DFT results

formula  space group  case  observed  method  volume [Å3/atom]
lanthanum zirconium zinc antimonide LaZrZn2Sb2  P-3m1, no. 164  -  -  HSE06 hybrid DFT  23.3
B3N2P  I-4m2, no. 119  P = 10 GPa  -  DFT (PBEsol)  7.3
europium aluminum gallium silicide EuAl2GaSi  I4mm, no. 107  -  -  HSE06 hybrid DFT  19.9
AgNi3AuSn intermetallic  R3m, no. 160  -  -  r2SCAN+rVV10  14.7
ordered RbCl0.25Br0.75  Pm-3m, no. 221  -  -  PBEsol+D3(BJ)  37.0
Ba2MgInAl6  C222  -  -  BEEF-vdW  25.1
magnesium ruthenium arsenide MgRuAs  P4/nmm, no. 129  -  -  HSE06 hybrid DFT  16.8
wurtzite CdSe  P63mc  -1% biaxial strain in the (10-10) plane  unstrained CdSe (P63mc): volume = 28.05 Å³/atom (diffraction)  DFT-LDA  27.3
Tl3OI  Pm-3m, no. 221  -  -  HISS+SOC  29.6
potassium cadmium thorium telluride K2CdThTe4  P2/m, no. 10  -  -  PET-MAD-S 1.6 (machine-learned potential)  36.3
ordered Cs0.75Rb0.25CaAs0.5Sb0.5  I4mm, no. 107  -  -  DFT (PBEsol)  38.3
ordered Mg0.8Zn0.2S0.4Se0.6  Imm2, no. 44  -  -  MACE-MPA-0 (machine-learned potential)  24.9
titanium gallium carbide Ti6Ga2C  P4/mmm, no. 123  -  -  PET-MAD-S 1.6 (machine-learned potential)  15.1
Ga4PAsSb2  R3m  at 1.5 GPa  -  HSE06 hybrid DFT  24.7
barium zinc gallium germanide BaZnGa2Ge  I-4m2, no. 119  -  -  r2SCAN+rVV10  21.8
ordered K0.5Rb1.5GeAs2  Cm, no. 8  -  -  DFT (PBEsol)  32.2
vacancy-ordered double perovskite rubidium hexachlorotitanate  -  -  volume = 27.13 Å³/atom (diffraction)  r2SCAN+SOC  27.8
scandium zirconium carbide ScZr3C  Pm-3m, no. 221  -  -  r2SCAN meta-GGA  20.0
2H-aluminum phosphide  -  ε_biax = -1.6% in the (0001) plane  -  AM05  20.0
MgCu4Tl intermetallic  F-43m, no. 216  -  -  r2SCAN+SOC  14.5
KRbCu2ZrTe4  P2  -  -  SG4  30.0
YIrAl  P-62m  -  -  vdW-DF-C09  18.8
Sr2Au2ZnSi5  Amm2  -0.5% uniaxial strain along [100]  -  MACE-MPA-0 (machine-learned potential)  20.0
hafnium oxide  C2/m, no. 12  -  HfO2 (P21/c): volume = 11.53 Å³/atom (diffraction)  OFR2  14.2
scandium niobium oxide Sc3NbO  Pm-3m, no. 221  -  -  r2SCAN meta-GGA  17.3
InAl4P3Se3  Pmm2, no. 25  -  -  r2SCAN meta-GGA  23.7
L10 MnIr  -  +2.25% strain applied along the [001] axis  unstrained MnIr (P4/mmm): volume = 13.53 Å³/atom (diffraction)  r2SCAN meta-GGA  13.8
GeSSe  Cc  -  -  DFT-LDA  23.6
V3HfCN3  Amm2, no. 38  -  -  DFT (PBEsol)  9.4
EuAgBi  P63mc  -  EuAgBi (P63/mmc): volume = 27.94 Å³/atom (diffraction)  HSE06 hybrid DFT  28.9
MgCd3S3Se  P3m1  at 2 GPa  -  DFT (PBEsol)  24.3
WMoRuNi intermetallic  P-1, no. 2  -  -  HSE06 hybrid DFT  13.6